Relaxed structures from a DFT study of interstitial Mn in As2Se3 (P21/c)

They can include metastable forms and reference structures, such as a clean host or a free molecule. Learned potentials proposed many of the starting structures, and made any amorphous part.

A periodic cell (As24MnSe36, charge +2, net moment 5 μB), relaxed in HSE06:
61
Lattice="0 9.9959 0 0.1042 0 12.0943 12.9675 0 0.0064" pbc="T T T"
Mn 2.165 9.993 0.008
As 3.811 6.654 0.186
As 8.077 6.761 0.164
As 12.447 6.778 0.161
Se 4.435 8.761 1.116
Se 8.703 8.806 1.198
Se 0.167 8.794 1.319
Se 6.216 2.031 1.468
Se 10.573 2.039 1.481
Se 1.976 2.204 1.464
Se 2.301 5.871 1.903
Se 6.507 5.971 1.858
Se 10.943 5.992 1.872
As 5.993 8.057 2.901
As 10.256 8.071 2.875
As 1.773 7.948 2.966
As 4.861 3.055 3.213
As 9.204 3.051 3.203
As 0.411 3.012 3.252
Se 12.909 0.871 4.207
Se 4.244 0.952 4.184
Se 8.616 0.954 4.203
Se 0.33 7.019 4.642
Se 8.905 7.039 4.589
Se 4.617 7.05 4.606
Se 10.819 3.781 4.849
Se 2 3.794 4.865
Se 6.43 3.803 4.872
As 2.705 1.749 5.866
As 11.389 1.718 5.901
As 7.095 1.764 5.902
As 1.725 8.24 6.237
As 10.303 8.224 6.207
As 6.008 8.27 6.209
Se 2.43 6.196 7.24
Se 10.969 6.186 7.239
Se 6.578 6.208 7.262
Se 8.493 2.948 7.521
Se 12.78 2.937 7.504
Se 4.1 2.968 7.463
Se 0.186 9.037 7.919
Se 8.781 9.033 7.906
Se 4.488 9.118 7.903
As 8.194 6.938 8.908
As 12.537 6.934 8.898
As 4.019 6.978 8.853
As 2.657 2.04 9.139
As 7.141 1.917 9.234
As 11.405 1.931 9.209
Se 6.454 3.995 10.237
Se 2.128 4.118 10.2
Se 10.89 4.016 10.252
Se 2.454 7.787 10.64
Se 6.825 7.951 10.63
Se 11.182 7.958 10.643
Se 4.263 1.196 10.785
Se 8.694 1.184 10.912
Se 12.965 1.228 10.993
As 4.951 3.211 11.949
As 9.32 3.229 11.947
As 0.617 3.335 11.917

A periodic cell (As24MnSe36, charge +1, net moment 4 μB), relaxed in HSE06:
61
Lattice="0 9.9959 0 0.1042 0 12.0943 12.9675 0 0.0064" pbc="T T T"
As 12.462 6.724 0.135
As 3.779 6.58 0.178
As 8.056 6.742 0.16
Se 4.401 8.732 1.113
Se 8.714 8.785 1.181
Se 0.207 8.796 1.329
Se 1.999 2.216 1.442
Se 10.56 2.028 1.473
Se 6.218 2.075 1.463
Se 10.947 5.962 1.843
Se 2.279 5.844 1.887
Se 6.481 5.984 1.859
As 10.274 8.05 2.85
As 1.798 7.995 2.949
As 5.963 8.084 2.892
As 0.441 2.994 3.217
As 9.18 3.03 3.195
As 4.856 3.06 3.211
Se 4.254 0.946 4.181
Se 8.593 0.937 4.207
Se 12.905 0.858 4.173
Se 0.334 7.037 4.611
Se 8.911 7.032 4.564
Se 4.603 7.054 4.599
Se 10.784 3.772 4.84
Se 2.008 3.777 4.852
Se 6.426 3.808 4.874
As 2.702 1.733 5.86
As 11.387 1.712 5.878
As 7.069 1.763 5.901
As 1.709 8.237 6.223
As 10.312 8.207 6.187
As 5.99 8.256 6.211
Se 2.403 6.194 7.232
Se 10.952 6.163 7.217
Se 6.594 6.198 7.25
Se 4.076 2.932 7.473
Se 8.467 2.936 7.527
Se 12.775 2.915 7.491
Se 0.158 9.023 7.903
Se 8.785 9.027 7.881
Se 4.473 9.11 7.917
As 8.197 6.937 8.898
As 12.523 6.91 8.88
As 3.97 6.975 8.868
As 2.613 1.974 9.135
As 7.103 1.919 9.24
As 11.415 1.884 9.197
Se 6.432 4.007 10.249
Se 10.895 3.981 10.232
Se 2.13 4.127 10.197
Se 2.412 7.755 10.641
Se 6.819 7.941 10.62
Se 11.159 7.893 10.629
Se 4.204 1.174 10.755
Se 8.665 1.186 10.908
Se 12.976 1.238 10.978
As 9.32 3.227 11.934
As 0.631 3.389 11.906
As 4.917 3.245 11.957
Mn 2.257 9.983 12.089

A periodic cell (As24MnSe36, net moment 3 μB), relaxed in HSE06:
61
Lattice="0 9.9959 0 0.1042 0 12.0943 12.9675 0 0.0064" pbc="T T T"
As 8.214 6.731 0.143
Mn 1.577 7.369 0.079
As 3.912 6.511 0.335
Se 4.498 8.642 1.177
Se 8.848 8.791 1.151
Se 0.316 8.985 1.4
Se 6.197 2.008 1.508
Se 10.539 2.048 1.5
Se 1.914 2.22 1.514
Se 10.971 5.94 1.825
Se 6.795 5.905 1.916
Se 2.301 5.913 2.035
As 10.418 8.073 2.819
As 6.118 8.001 2.863
As 1.805 8.14 3.026
As 4.834 3.033 3.234
As 9.121 3.027 3.214
As 0.497 3.118 3.259
Se 4.209 0.941 4.225
Se 8.557 0.916 4.202
Se 12.871 0.993 4.216
Se 9.001 7.016 4.496
Se 4.729 6.991 4.562
Se 0.312 7.073 4.602
Se 2.067 3.83 4.942
Se 6.393 3.774 4.909
Se 10.646 3.818 4.9
As 7.047 1.72 5.916
As 2.71 1.768 5.942
As 11.343 1.776 5.918
As 6.113 8.181 6.174
As 10.34 8.207 6.159
As 1.667 8.275 6.205
Se 11.021 6.18 7.198
Se 6.62 6.151 7.291
Se 2.366 6.269 7.255
Se 4.096 2.948 7.567
Se 8.426 2.886 7.55
Se 12.72 2.929 7.563
Se 12.976 9.154 7.748
Se 4.589 9.137 7.782
Se 8.806 8.998 7.871
As 12.549 7.07 8.831
As 8.253 6.898 8.894
As 3.844 7.173 8.941
As 11.373 1.849 9.271
As 7.027 1.906 9.272
As 2.703 1.954 9.293
Se 10.72 3.952 10.214
Se 2.304 8.527 10.167
Se 6.478 4.018 10.264
Se 2.095 4.074 10.264
Se 6.882 7.875 10.636
Se 11.097 7.987 10.561
Se 8.575 1.129 10.946
Se 4.247 1.181 10.973
Se 12.928 1.165 10.976
As 12.275 6.399 11.921
As 4.956 3.221 11.972
As 9.23 3.182 11.959
As 0.57 3.254 11.957

A periodic cell (As24MnSe36, charge -1, net moment 2 μB), relaxed in HSE06 with forces of up to 0.11 eV/Å left:
61
Lattice="0 9.9959 0 0.1042 0 12.0943 12.9675 0 0.0064" pbc="T T T"
As 3.918 6.356 0.243
As 8.239 6.738 0.157
Mn 1.652 7.457 0.513
Se 4.541 8.535 1.103
Se 8.877 8.8 1.16
Se 12.973 9.096 1.288
Se 1.931 2.031 1.526
Se 6.205 1.979 1.513
Se 10.532 2.076 1.496
Se 11 5.927 1.797
Se 2.469 5.612 1.91
Se 6.83 5.894 1.932
As 6.093 7.993 2.847
As 10.441 8.038 2.824
As 1.589 8.523 2.902
As 4.828 3.02 3.224
As 0.563 3.074 3.235
As 9.118 3.056 3.211
Se 4.244 0.922 4.226
Se 8.57 0.945 4.212
Se 12.858 1.005 4.275
Se 8.981 7.03 4.517
Se 0.357 7.104 4.45
Se 4.651 7.035 4.554
Se 2.118 3.81 4.918
Se 6.383 3.795 4.894
Se 10.647 3.887 4.871
As 2.735 1.747 5.937
As 7.038 1.744 5.911
As 11.335 1.863 5.93
As 10.366 8.206 6.144
As 1.665 8.268 6.11
As 6.01 8.194 6.211
Se 11.043 6.195 7.204
Se 2.308 6.274 7.237
Se 6.61 6.173 7.299
Se 8.403 2.922 7.549
Se 4.113 2.922 7.569
Se 12.735 3.011 7.555
Se 13.01 9.157 7.709
Se 8.842 9.009 7.866
Se 4.488 9.118 7.852
As 12.608 7.083 8.831
As 8.268 6.916 8.884
As 3.684 7.171 9.027
As 2.717 1.893 9.279
As 7.032 1.893 9.267
As 11.382 1.94 9.255
Se 10.704 4.02 10.229
Se 2.199 4.019 10.28
Se 6.432 3.982 10.266
Se 2.134 8.427 10.344
Se 6.905 7.876 10.643
Se 11.175 7.96 10.593
Se 8.6 1.143 10.935
Se 12.92 1.222 10.945
Se 4.256 1.105 10.958
As 4.923 3.155 11.977
As 9.219 3.206 11.954
As 0.684 3.25 12.001
As 12.42 6.404 11.962

A periodic cell (As24MnSe36, charge -3, net moment 2 μB), relaxed in HSE06:
61
Lattice="0 9.9959 0 0.1042 0 12.0943 12.9675 0 0.0064" pbc="T T T"
As 12.243 6.703 0.131
As 3.702 6.814 0.136
As 8.035 6.871 0.133
As 0.74 3.668 0.74
Se 4.33 8.893 1.144
Se 0.012 8.748 1.163
Se 8.701 8.905 1.186
Se 6.205 2.123 1.38
Se 2.034 1.854 1.536
Se 6.5 6.042 1.829
Se 10.703 5.964 1.848
Se 11.005 1.381 1.864
Se 2.288 6.01 1.917
As 5.883 8.134 2.829
As 1.489 8.07 2.908
As 10.24 8.089 2.868
As 9.5 2.725 3.138
As 0.467 2.759 3.117
As 4.861 3.069 3.146
Se 4.32 0.986 4.191
Se 8.624 0.826 4.331
Se 0.165 6.877 4.532
Se 4.525 7.101 4.546
Se 8.851 7.07 4.587
Se 2.032 3.827 4.716
Se 6.575 3.83 4.686
Se 0.266 0.515 4.838
Se 10.959 3.598 4.845
As 7.061 1.843 5.897
As 2.777 1.879 5.873
As 11.527 1.589 6.075
As 1.532 8.119 6.148
As 10.301 8.204 6.201
As 5.8 8.324 6.24
Se 10.844 6.125 7.244
Se 6.572 6.26 7.197
Se 4.339 3.121 7.349
Se 2.022 6.016 7.286
Se 8.465 3.009 7.509
Se 12.725 2.93 7.69
Se 12.976 8.932 7.835
Se 4.181 8.959 7.849
Se 8.79 9.071 7.898
As 3.624 6.665 8.91
As 12.423 6.858 8.929
As 8.117 6.991 8.881
As 2.815 2.369 9.1
As 7.024 2.106 9.243
As 11.645 1.486 9.308
Se 6.361 4.208 10.187
Se 2.379 4.426 10.171
Se 10.791 4.415 10.411
Se 2.353 7.877 10.608
Se 6.747 8.041 10.596
Se 11.067 7.998 10.622
Se 4.28 1.331 10.755
Se 0.346 1.101 10.854
Se 8.604 1.49 10.95
Mn 11.597 2.555 11.817
As 4.858 3.322 11.885
As 9.246 3.592 11.949

A periodic cell (As24MnSe36, charge -3, net moment 4 μB), relaxed in HSE06:
61
Lattice="0 9.9959 0 0.1042 0 12.0943 12.9675 0 0.0064" pbc="T T T"
Mn 11.486 2.61 0.059
As 12.251 6.688 0.123
As 3.705 6.823 0.134
As 8.04 6.842 0.132
As 0.816 3.626 0.674
Se 12.962 8.764 1.139
Se 4.373 8.897 1.129
Se 8.721 8.873 1.182
Se 6.202 2.105 1.378
Se 2.048 1.783 1.532
Se 10.725 5.934 1.845
Se 6.503 6.023 1.829
Se 2.284 6.067 1.923
Se 10.9 1.274 2.005
As 5.902 8.121 2.827
As 1.495 8.139 2.877
As 10.262 8.064 2.866
As 0.49 2.732 3.084
As 4.85 3.046 3.138
As 9.39 2.684 3.184
Se 4.321 0.971 4.201
Se 8.557 0.802 4.423
Se 0.19 6.927 4.515
Se 4.526 7.111 4.544
Se 8.867 7.052 4.586
Se 2.037 3.815 4.68
Se 6.547 3.813 4.699
Se 0.248 0.53 4.821
Se 10.906 3.64 4.788
As 2.763 1.872 5.866
As 11.523 1.649 6.026
As 6.984 1.839 5.955
As 1.541 8.155 6.152
As 10.31 8.194 6.203
As 5.823 8.32 6.232
Se 10.87 6.107 7.229
Se 6.571 6.249 7.194
Se 4.313 3.12 7.346
Se 2.066 6.044 7.255
Se 8.427 3.024 7.522
Se 12.808 2.993 7.569
Se 4.214 8.986 7.841
Se 12.986 8.933 7.86
Se 8.8 9.056 7.905
As 3.652 6.697 8.894
As 12.434 6.84 8.92
As 8.12 6.972 8.878
As 11.565 1.646 9.125
As 2.806 2.362 9.097
As 7.058 2.085 9.279
Se 2.4 4.434 10.138
Se 6.364 4.185 10.204
Se 10.929 4.356 10.525
Se 2.368 7.889 10.595
Se 6.76 8.024 10.597
Se 11.066 7.967 10.608
Se 0.141 1.228 10.781
Se 4.264 1.315 10.755
Se 8.688 1.477 10.948
As 4.846 3.304 11.889
As 9.241 3.588 11.955

A periodic cell (As24MnSe36, charge -2, net moment 1 μB), relaxed in HSE06:
61
Lattice="0 9.9959 0 0.1042 0 12.0943 12.9675 0 0.0064" pbc="T T T"
As 3.721 6.266 0.143
As 8.346 6.717 0.168
Mn 1.529 7.478 0.557
Se 4.386 8.429 1.022
Se 9.05 8.745 1.201
Se 12.871 9.104 1.389
Se 1.988 1.963 1.523
Se 6.263 2.006 1.519
Se 10.549 2.095 1.48
Se 11.096 5.809 1.729
Se 6.846 5.853 1.848
Se 2.329 5.565 1.881
As 10.717 7.9 2.73
As 6.079 7.965 2.657
As 1.578 8.509 2.92
As 4.872 3.045 3.216
As 0.636 3.052 3.223
As 9.145 3.094 3.191
Se 4.322 0.934 4.205
Se 8.598 0.992 4.206
Se 12.867 1.022 4.309
Se 4.816 6.995 4.474
Se 0.415 7.091 4.498
Se 10.711 3.938 4.808
Se 8.439 7.168 4.76
Se 2.176 3.793 4.931
Se 6.4 3.833 4.914
As 2.798 1.706 5.926
As 7.065 1.775 5.92
As 11.348 1.932 5.946
As 6.442 7.987 6.002
As 1.696 8.326 6.149
As 10.113 8.257 6.129
Se 10.909 6.253 7.156
Se 2.359 6.381 7.326
Se 8.44 2.954 7.546
Se 4.174 2.857 7.559
Se 12.768 3.044 7.575
Se 6.241 6.234 7.586
Se 12.938 9.207 7.641
Se 8.717 9.021 7.971
Se 4.238 9.425 7.961
As 12.531 7.118 8.747
As 8.149 6.889 8.932
As 3.594 7.482 9.137
As 2.935 1.564 9.22
As 7.048 1.916 9.252
As 11.402 1.963 9.263
Se 10.669 4.039 10.21
Se 2.36 3.878 10.262
Se 6.469 4.008 10.277
Se 1.843 8.494 10.443
Se 11.149 7.91 10.584
Se 6.933 7.867 10.759
Se 4.523 1.039 10.943
Se 8.602 1.147 10.94
Se 12.917 1.243 10.952
As 12.489 6.314 11.818
As 4.925 3.146 11.966
As 9.216 3.212 11.951
As 0.829 3.258 11.963

A periodic cell (As24MnSe36, charge +3, net moment 4 μB), relaxed in DD-RSH-CAM:
61
Lattice="0 9.9959 0 0.1042 0 12.0943 12.9675 0 0.0064" pbc="T T T"
Mn 2.164 9.992 0.005
As 3.831 6.634 0.202
As 8.088 6.754 0.184
As 12.451 6.774 0.161
Se 4.468 8.748 1.118
Se 8.685 8.811 1.219
Se 1.95 2.201 1.436
Se 0.154 8.785 1.355
Se 6.207 2.028 1.462
Se 10.581 2.052 1.457
Se 2.301 5.856 1.906
Se 6.529 5.95 1.877
Se 10.932 5.984 1.857
As 6.009 8.047 2.904
As 10.246 8.053 2.877
As 1.792 7.927 2.976
As 4.835 3.038 3.205
As 9.24 3.06 3.198
As 0.347 2.98 3.286
Se 12.895 0.824 4.22
Se 4.219 0.937 4.173
Se 8.662 0.973 4.209
Se 4.6 7.047 4.596
Se 8.92 7.019 4.617
Se 0.342 7.027 4.668
Se 10.938 3.775 4.796
Se 1.969 3.785 4.857
Se 6.411 3.787 4.859
As 2.679 1.733 5.855
As 11.403 1.713 5.928
As 7.102 1.755 5.888
As 10.294 8.233 6.225
As 1.753 8.253 6.249
As 5.994 8.277 6.183
Se 2.46 6.2 7.247
Se 6.467 6.216 7.313
Se 10.986 6.201 7.253
Se 4.089 2.96 7.436
Se 12.8 2.941 7.514
Se 8.476 2.971 7.495
Se 8.736 9.02 7.903
Se 0.213 9.051 7.93
Se 4.503 9.165 7.892
As 4.081 7.008 8.818
As 8.161 6.93 8.914
As 12.561 6.95 8.905
As 2.64 2.06 9.128
As 7.146 1.935 9.231
As 11.389 1.943 9.208
Se 10.869 4.041 10.231
Se 2.128 4.131 10.198
Se 6.467 4.005 10.253
Se 11.19 7.962 10.648
Se 4.278 1.199 10.747
Se 2.478 7.786 10.668
Se 6.815 7.939 10.653
Se 8.71 1.185 10.889
Se 12.93 1.239 10.994
As 4.946 3.212 11.947
As 9.311 3.238 11.925
As 0.598 3.354 11.902

A periodic cell (As24MnSe36, charge +2, net moment 5 μB), relaxed in DD-RSH-CAM:
61
Lattice="0 9.9959 0 0.1042 0 12.0943 12.9675 0 0.0064" pbc="T T T"
Mn 2.165 9.993 0.008
As 3.818 6.641 0.191
As 8.08 6.761 0.164
As 12.436 6.774 0.168
Se 4.454 8.747 1.114
Se 8.702 8.806 1.199
Se 0.144 8.783 1.336
Se 6.215 2.03 1.468
Se 10.571 2.039 1.481
Se 1.972 2.241 1.469
Se 2.3 5.867 1.907
Se 6.518 5.969 1.863
Se 10.932 5.985 1.877
As 5.999 8.053 2.905
As 10.251 8.068 2.878
As 1.765 7.944 2.967
As 4.864 3.058 3.212
As 9.203 3.052 3.202
As 0.405 3.021 3.257
Se 12.909 0.877 4.206
Se 4.244 0.955 4.184
Se 8.617 0.955 4.202
Se 0.33 7.014 4.646
Se 4.619 7.049 4.607
Se 8.902 7.037 4.591
Se 1.999 3.797 4.867
Se 6.43 3.804 4.872
Se 10.813 3.782 4.851
As 11.387 1.72 5.899
As 2.705 1.753 5.864
As 7.097 1.765 5.901
As 1.725 8.236 6.239
As 10.302 8.223 6.207
As 6.01 8.268 6.21
Se 2.431 6.193 7.239
Se 10.969 6.186 7.238
Se 6.584 6.207 7.26
Se 12.778 2.938 7.502
Se 4.101 2.972 7.458
Se 8.496 2.951 7.518
Se 0.186 9.034 7.92
Se 8.781 9.031 7.906
Se 4.488 9.112 7.904
As 4.025 6.968 8.849
As 8.195 6.936 8.909
As 12.535 6.932 8.899
As 2.664 2.044 9.138
As 7.147 1.919 9.231
As 11.399 1.934 9.204
Se 6.465 4.001 10.232
Se 10.879 4.017 10.247
Se 2.129 4.121 10.197
Se 2.458 7.75 10.635
Se 6.827 7.95 10.629
Se 11.182 7.958 10.643
Se 4.287 1.207 10.768
Se 8.696 1.184 10.911
Se 12.945 1.243 10.995
As 4.961 3.216 11.943
As 9.317 3.228 11.948
As 0.611 3.348 11.913

A periodic cell (As24MnSe36, charge +1, net moment 4 μB), relaxed in DD-RSH-CAM:
61
Lattice="0 9.9959 0 0.1042 0 12.0943 12.9675 0 0.0064" pbc="T T T"
As 12.451 6.726 0.142
As 3.784 6.57 0.184
As 8.057 6.742 0.159
Se 4.42 8.722 1.113
Se 8.714 8.783 1.183
Se 0.177 8.788 1.354
Se 10.558 2.027 1.474
Se 6.219 2.073 1.463
Se 1.994 2.255 1.454
Se 10.935 5.957 1.845
Se 2.276 5.841 1.89
Se 6.491 5.981 1.864
As 10.271 8.05 2.855
As 5.969 8.081 2.895
As 1.787 7.991 2.955
As 0.432 3.003 3.227
As 9.18 3.031 3.195
As 4.858 3.062 3.211
Se 4.253 0.948 4.18
Se 8.593 0.938 4.209
Se 12.906 0.86 4.175
Se 0.336 7.028 4.618
Se 8.909 7.027 4.566
Se 4.605 7.053 4.598
Se 10.781 3.776 4.841
Se 2.006 3.784 4.854
Se 6.427 3.808 4.875
As 2.701 1.737 5.857
As 11.383 1.715 5.877
As 7.069 1.765 5.903
As 1.709 8.233 6.225
As 10.316 8.207 6.181
As 5.992 8.254 6.21
Se 2.405 6.188 7.23
Se 6.598 6.197 7.249
Se 10.95 6.165 7.216
Se 4.075 2.941 7.465
Se 8.47 2.941 7.526
Se 12.773 2.916 7.488
Se 0.16 9.022 7.905
Se 8.786 9.018 7.875
Se 4.472 9.107 7.915
As 8.196 6.935 8.901
As 12.52 6.91 8.88
As 3.98 6.965 8.859
As 2.623 1.979 9.128
As 7.105 1.92 9.235
As 11.412 1.887 9.192
Se 6.443 4.012 10.246
Se 10.882 3.979 10.23
Se 2.135 4.13 10.194
Se 2.417 7.715 10.63
Se 6.819 7.941 10.621
Se 11.157 7.895 10.63
Se 4.232 1.183 10.73
Se 8.667 1.192 10.905
Se 12.956 1.247 10.979
As 4.928 3.243 11.949
As 9.316 3.229 11.94
As 0.627 3.4 11.899
Mn 2.257 9.983 12.089

A periodic cell (As24MnSe36, net moment 3 μB), relaxed in DD-RSH-CAM with forces of up to 0.15 eV/Å left:
61
Lattice="0 9.9959 0 0.1042 0 12.0943 12.9675 0 0.0064" pbc="T T T"
As 8.222 6.743 0.149
As 4.008 6.507 0.38
Se 4.529 8.667 1.171
Se 8.84 8.807 1.166
Se 0.281 8.958 1.407
Se 6.189 2.021 1.509
Se 10.534 2.042 1.507
Se 1.919 2.204 1.519
Se 6.8 5.926 1.926
Se 10.921 5.906 1.852
Se 2.333 5.913 2.032
As 10.416 8.067 2.826
As 6.14 8.03 2.874
As 1.777 8.133 3.016
As 4.826 3.044 3.238
As 9.117 3.027 3.217
As 0.505 3.117 3.257
Se 4.212 0.945 4.219
Se 8.548 0.915 4.202
Se 12.862 0.998 4.217
Se 8.99 7 4.499
Se 4.749 7.009 4.558
Se 0.312 7.051 4.608
Se 2.064 3.823 4.95
Se 6.391 3.782 4.908
Se 10.645 3.816 4.9
As 7.039 1.724 5.914
As 2.719 1.764 5.946
As 11.339 1.774 5.923
As 6.162 8.175 6.161
As 10.339 8.197 6.157
As 1.649 8.268 6.209
Se 11.014 6.167 7.207
Se 6.639 6.14 7.285
Se 2.365 6.275 7.262
Se 8.421 2.883 7.551
Se 12.721 2.925 7.566
Se 4.096 2.962 7.569
Se 4.638 9.148 7.747
Se 12.935 9.147 7.74
Se 8.82 8.994 7.88
As 12.521 7.075 8.843
As 8.253 6.898 8.904
As 3.875 7.202 8.916
As 11.385 1.827 9.271
As 7.023 1.909 9.273
As 2.701 1.971 9.293
Se 2.377 8.601 10.109
Se 10.724 3.934 10.205
Se 6.474 4.02 10.264
Se 2.086 4.087 10.275
Se 6.881 7.885 10.643
Se 11.06 7.985 10.574
Se 8.569 1.129 10.948
Se 4.24 1.197 10.979
Se 12.939 1.156 10.981
As 12.169 6.331 11.915
As 0.577 3.243 11.969
As 4.949 3.24 11.974
As 9.233 3.179 11.959
Mn 1.649 7.342 12.081

A periodic cell (As24MnSe36, charge -1, net moment 2 μB), relaxed in DD-RSH-CAM:
61
Lattice="0 9.9959 0 0.1042 0 12.0943 12.9675 0 0.0064" pbc="T T T"
As 8.235 6.751 0.156
As 4.053 6.299 0.254
Mn 1.675 7.487 0.445
Se 4.554 8.525 1.062
Se 8.87 8.807 1.17
Se 12.922 9.092 1.34
Se 1.939 2.016 1.525
Se 6.204 1.974 1.508
Se 10.532 2.073 1.505
Se 10.933 5.904 1.82
Se 2.537 5.601 1.887
Se 6.841 5.908 1.944
As 6.086 8.01 2.842
As 10.425 8.04 2.84
As 1.537 8.583 2.986
As 4.826 3.014 3.219
As 0.581 3.073 3.231
As 9.113 3.056 3.212
Se 4.249 0.92 4.233
Se 8.566 0.947 4.214
Se 12.86 1.024 4.297
Se 4.651 7.042 4.54
Se 8.956 7.018 4.523
Se 0.35 7.105 4.483
Se 2.135 3.812 4.909
Se 6.379 3.796 4.889
Se 10.639 3.893 4.871
As 7.035 1.748 5.912
As 2.741 1.752 5.94
As 11.325 1.876 5.944
As 10.351 8.193 6.146
As 1.648 8.266 6.146
As 6.039 8.186 6.182
Se 11.034 6.184 7.211
Se 2.305 6.266 7.245
Se 6.611 6.168 7.292
Se 4.114 2.929 7.571
Se 8.402 2.92 7.551
Se 12.736 3.014 7.564
Se 12.958 9.17 7.713
Se 4.52 9.118 7.811
Se 8.833 9.007 7.866
As 12.582 7.095 8.836
As 8.264 6.911 8.88
As 3.727 7.176 8.995
As 2.718 1.897 9.277
As 7.034 1.889 9.266
As 11.399 1.918 9.26
Se 10.723 4.002 10.236
Se 2.199 4.02 10.284
Se 6.439 3.979 10.266
Se 2.2 8.486 10.253
Se 6.901 7.881 10.633
Se 11.128 7.962 10.587
Se 8.603 1.145 10.936
Se 12.938 1.204 10.949
Se 4.252 1.096 10.953
As 4.926 3.147 11.967
As 0.693 3.236 12.003
As 9.228 3.203 11.957
As 12.315 6.389 11.974

A periodic cell (As24MnSe36, charge -3, net moment 4 μB), relaxed in DD-RSH-CAM with forces of up to 0.10 eV/Å left:
61
Lattice="0 9.9959 0 0.1042 0 12.0943 12.9675 0 0.0064" pbc="T T T"
As 7.998 6.748 0.124
Mn 11.904 2.858 0.229
As 3.573 6.769 0.177
As 12.393 6.765 0.16
As 1.319 3.788 0.927
Se 4.359 8.839 1.092
Se 8.7 8.784 1.142
Se 12.897 8.921 1.093
Se 6.229 2.001 1.367
Se 2.067 1.589 1.616
Se 10.857 5.905 1.836
Se 6.454 5.964 1.826
Se 10.777 1.337 1.954
Se 2.079 6.247 1.997
As 10.25 8.013 2.831
As 5.862 8.076 2.808
As 1.419 8.424 2.901
As 0.688 2.84 3.124
As 4.828 2.927 3.111
As 9.34 2.744 3.206
Se 4.408 0.877 4.269
Se 8.533 0.827 4.404
Se 0.17 7.063 4.496
Se 4.458 7.119 4.528
Se 8.866 7.041 4.567
Se 2.253 3.785 4.712
Se 6.461 3.814 4.688
Se 0.216 0.58 4.833
Se 10.865 3.673 4.807
As 2.851 1.81 5.918
As 6.956 1.848 5.935
As 11.507 1.705 6.04
As 10.304 8.194 6.19
As 1.468 8.275 6.167
As 5.788 8.306 6.215
Se 2.005 6.105 7.209
Se 10.879 6.114 7.202
Se 6.539 6.227 7.158
Se 4.316 3.115 7.404
Se 8.385 3.056 7.513
Se 12.825 3.093 7.53
Se 4.222 8.984 7.849
Se 8.763 9.033 7.882
Se 12.904 8.97 7.889
As 8.104 6.93 8.83
As 3.584 6.664 8.881
As 12.454 6.834 8.897
As 2.763 2.343 9.13
As 7.032 2.041 9.231
As 11.497 1.978 9.205
Se 2.374 4.432 10.144
Se 10.896 4.16 10.25
Se 6.411 4.111 10.252
Se 11.036 7.825 10.62
Se 2.33 7.886 10.587
Se 6.738 7.931 10.579
Se 13.043 1.167 10.717
Se 4.238 1.279 10.752
Se 8.686 1.331 10.873
As 4.868 3.23 11.919
As 9.284 3.375 11.873

A periodic cell (As24MnSe36, charge -2, net moment 1 μB), relaxed in DD-RSH-CAM:
61
Lattice="0 9.9959 0 0.1042 0 12.0943 12.9675 0 0.0064" pbc="T T T"
As 3.872 6.209 0.168
As 8.334 6.718 0.17
Mn 1.542 7.48 0.508
Se 4.413 8.421 0.988
Se 9.025 8.745 1.216
Se 1.989 1.954 1.528
Se 6.263 1.994 1.522
Se 10.543 2.096 1.484
Se 12.811 9.11 1.458
Se 11.03 5.797 1.752
Se 2.419 5.536 1.87
Se 6.839 5.87 1.862
As 6.071 7.98 2.679
As 10.671 7.894 2.761
As 1.543 8.581 2.997
As 4.875 3.033 3.221
As 0.645 3.062 3.222
As 9.143 3.1 3.196
Se 4.328 0.923 4.211
Se 8.603 0.996 4.214
Se 12.871 1.048 4.339
Se 4.8 7.002 4.48
Se 0.422 7.098 4.522
Se 10.699 3.971 4.805
Se 8.443 7.143 4.755
Se 2.192 3.797 4.92
Se 6.405 3.835 4.908
As 2.81 1.718 5.928
As 7.061 1.778 5.919
As 11.344 1.968 5.954
As 6.428 7.992 6.006
As 10.117 8.233 6.125
As 1.709 8.328 6.171
Se 10.918 6.241 7.166
Se 2.347 6.364 7.33
Se 8.437 2.954 7.544
Se 4.18 2.875 7.559
Se 12.768 3.064 7.587
Se 6.25 6.223 7.572
Se 12.906 9.222 7.613
Se 4.274 9.433 7.921
Se 8.709 9.021 7.951
As 12.524 7.145 8.753
As 8.155 6.89 8.919
As 3.626 7.489 9.102
As 2.948 1.554 9.204
As 7.052 1.91 9.25
As 11.42 1.95 9.265
Se 10.66 4.026 10.203
Se 2.369 3.856 10.26
Se 6.468 4 10.274
Se 1.874 8.531 10.355
Se 11.098 7.923 10.566
Se 6.939 7.869 10.745
Se 4.525 1.024 10.935
Se 8.602 1.135 10.939
Se 12.92 1.238 10.968
As 12.361 6.286 11.797
As 9.21 3.201 11.95
As 4.931 3.126 11.96
As 0.843 3.252 11.966
